| compound | symmetry | system | method | result | experiment |
|---|---|---|---|---|---|
| orthorhombic Ta₂IrAlO₈ (010) | Cmm2, #35 | - | r²SCAN | ionization energy 6.2 eV | - |
| orthorhombic Hf₂NiCdO₇ | Cmcm, #63 | - | r²SCAN | magnetic moment 0.0 μB per atom | - |
| trigonal Y₆Cs₃Sb₂AsTe₆ | P3̄1m, #162 | - | the study of doping limits (r²SCAN+rVV10, against HSE06's band edges) | p-type doping limit above the valence-band top 0.28 eV; n-type doping limit below the conduction-band bottom -0.87 eV | - |
| CsAlMo2O8 | P-3m1 | - | r²SCAN+rVV10 | volume 18 Å³ per atom | volume = 17.87 Å³/atom (diffraction) |
| monoclinic Pt₅NiCo₃ | C2, #5 | - | r²SCAN | bulk modulus 231 GPa | - |
| Cu2HgGeSe3S | Cm | - | HSE06 | volume 23 Å³ per atom | - |
| tetragonal Ca₄Ba₃H₁₂BrCl | I4mm, #107 | - | r²SCAN | magnetic moment 0.0 μB per atom | - |
| cubic Mg₂GeO₄ (magnesium orthogermanate) | Fd3̄m, #227 | N atom occupying an O lattice site (N(O)) | the study of a defect (r²SCAN, against HSE06's band edges) | defect's formation energy in mid-gap, under the growth that favours it 3.15 eV | - |
| rhombohedral WTi₁₅Zn₁₆O₄₈ | R3, #146 | - | r²SCANh | calculated band gap 1.4 eV | - |
| La3GaHf5Se3S10 | C2/m | - | r²SCAN | density 6.17 g/cm³; energy above competing phases 37 meV/atom; cohesive energy 5.69 eV/atom; states at Fermi level 0.28 per eV per atom | - |
| hexagonal Ca₂BaH₅F | P6̄2m, #189 | - | HSE06 | calculated band gap 4.2 eV | - |
| trigonal Mg₂BaN₂ (0001) | P3̄m1, #164 | - | r²SCAN | surface energy 0.7 J/m² | - |
| orthorhombic BaB₂O₄ (BBO) | Pbcn, #60 | - | HSE06 | calculated least direct gap 6.59 eV | - |
| rhombohedral TlZr₇Hf₂C₈Sb | R3m, #160 | - | r²SCAN | magnetic moment 0.0 μB per atom | - |
| cubic CuAcO₃ | Pm3̄m, #221 | - | r²SCAN+U | density 9.35 g/cm³; energy above competing phases -37 meV/atom | - |
| tetragonal Ta₂Se | P4/nmm, #129 | - | r²SCAN | shear modulus 36 GPa; Young's modulus 91 GPa | - |